Simulation summary

| Formula | Space group | experiment | Method | Volume per atom [Å3/atom] |
|---|---|---|---|---|
| AlGd<sub>3</sub>O | No. 115 | - | PBEsol | 21 |
| hcp palladium | No. 194 | Pd (Fm-3m): volume = 14.71 Å³/atom (diffraction) | WC | 15 |